{"compound": "B2 Mn1 O4", "space_group": "C2221, no. 20", "method": "r2SCAN+U", "volume [Å^3/atom]": 9}
{"compound": "C1 La1 O1", "space_group": "C2/m, no. 12", "method": "vdW-DF3-opt2", "volume [Å^3/atom]": 17}
{"compound": "Au1 Bi2 Na5", "space_group": "I4/mcm, no. 140", "method": "r2SCAN+rVV10", "volume [Å^3/atom]": 27}
{"compound": "Tl2AuPSe4", "space_group": "P21/m", "method": "r2SCAN+rVV10", "volume [Å^3/atom]": 27}
{"compound": "Al1 Be2 Cu1 S4", "space_group": "Pc, no. 7", "method": "GGA-PBE", "volume [Å^3/atom]": 17}
{"compound": "Li1 O4 Rb1 W1", "space_group": "P63, no. 173", "method": "GGA-PBE", "volume [Å^3/atom]": 19}
{"compound": "H1 Lu1 O1", "space_group": "P4/nmm, no. 129", "method": "r²SCAN", "volume [Å^3/atom]": 13}
{"compound": "Fe4 Rh5", "space_group": "P4/mmm, no. 123", "method": "r²SCAN", "volume [Å^3/atom]": 14}
{"compound": "C2 Cr1 N1 Ti2", "space_group": "P-3m1, no. 164", "method": "r²SCAN", "volume [Å^3/atom]": 10}
{"compound": "Co1 O6 Pa2", "space_group": "I41/acd, no. 142", "method": "r2SCAN+U", "volume [Å^3/atom]": 12}
{"compound": "Ag1 In1 S4 Zn2", "space_group": "Pc, no. 7", "method": "r²SCAN", "volume [Å^3/atom]": 22}
{"compound": "defect chalcopyrite CdAl2S4", "method": "r2SCANh", "volume [Å^3/atom]": 23, "experiment": "volume = 22.82 Å³/atom (diffraction)"}
{"compound": "C2 Cs1 N3", "space_group": "P-62m, no. 189", "method": "r2SCAN+rVV10", "volume [Å^3/atom]": 16}
{"compound": "Ge1 Mn1 Se4 Tl2", "space_group": "I-42m, no. 121", "method": "r2SCAN+rVV10", "volume [Å^3/atom]": 26}
{"compound": "BaZn2As2", "space_group": "P-3m1", "method": "r²SCAN", "volume [Å^3/atom]": 24, "experiment": "BaZn2As2 (Pnma): volume = 23.19 Å³/atom (diffraction)"}
{"compound": "Ge5 Mg1 Na2", "space_group": "P1, no. 1", "method": "r²SCAN", "volume [Å^3/atom]": 22}
{"compound": "MoNBr2", "space_group": "Ama2", "method": "r2SCAN+rVV10", "volume [Å^3/atom]": 23}
{"compound": "I2 Mg1 O6", "space_group": "P3, no. 143", "method": "HSE06+D3", "volume [Å^3/atom]": 14}
{"compound": "Cu1 I1 Mn1 Se1", "space_group": "P3m1, no. 156", "method": "r2SCAN+rVV10", "volume [Å^3/atom]": 25}
{"compound": "O3 V7", "space_group": "C2/m, no. 12", "system": "spin polarization neglected", "method": "r²SCAN", "volume [Å^3/atom]": 11}
{"compound": "B1 Cl4 K1", "space_group": "I41/a, no. 88", "method": "GGA-PBE", "volume [Å^3/atom]": 29}
{"compound": "Al1 Fe6 Mo1", "space_group": "P4/mmm, no. 123", "method": "r²SCAN", "volume [Å^3/atom]": 12}
{"compound": "Ba2 La1 Mg3", "space_group": "P63/mmc, no. 194", "method": "r²SCAN", "volume [Å^3/atom]": 38}
{"compound": "Al1 Li8", "space_group": "R-3, no. 148", "method": "GGA-PBE", "volume [Å^3/atom]": 18}
{"compound": "Ag8 In5 Mg3", "space_group": "Pm-3m, no. 221", "system": "spin polarization neglected", "method": "r²SCAN", "volume [Å^3/atom]": 19}
{"compound": "Pt1 S2", "space_group": "Pbca, no. 61", "method": "r2SCAN+rVV10", "volume [Å^3/atom]": 20, "experiment": "Pt1 S2 (P-3m1): volume = 18.26 Å³/atom (diffraction)"}
{"compound": "Ba7 Cu3 H17", "space_group": "P63mc, no. 186", "method": "r²SCAN", "volume [Å^3/atom]": 17}
{"compound": "ZrBe5", "space_group": "P6/mmm", "system": "no spin", "method": "r²SCAN", "volume [Å^3/atom]": 10}
{"compound": "rhombohedral AgSbTe2", "method": "r²SCAN", "volume [Å^3/atom]": 28, "experiment": "AgSbTe2 (P4/mmm): volume = 27.91 Å³/atom (293 K, diffraction)"}
{"compound": "B6 Gd1 Sc1 Ti1", "space_group": "P6mm, no. 183", "method": "r²SCAN", "volume [Å^3/atom]": 10}
{"compound": "Cd1 O4 Tl2", "space_group": "Fd-3m, no. 227", "method": "r²SCAN", "volume [Å^3/atom]": 15}
{"compound": "F6 Fe1 Zr1", "space_group": "P-1, no. 2", "method": "r2SCAN+U", "volume [Å^3/atom]": 16}